{"formula": "tetragonal BaAu2S2", "sg": "I4/mmm", "xc": "HSEsol", "theoretical band gap [eV]": 0.70, "experiment": "BaAu2S2 (I41/amd): band gap 2.49 eV"}